SrV2O6 (Pnma): calculated and measured properties

Volume: calculated: HSE06 12.64 Å³/atom; r2SCAN+U 12.49 Å³/atom; r2SCAN+rVV10 12.25 Å³/atom; r2SCAN 12.48 Å³/atom | measured: 12.49 Å³/atom (diffraction)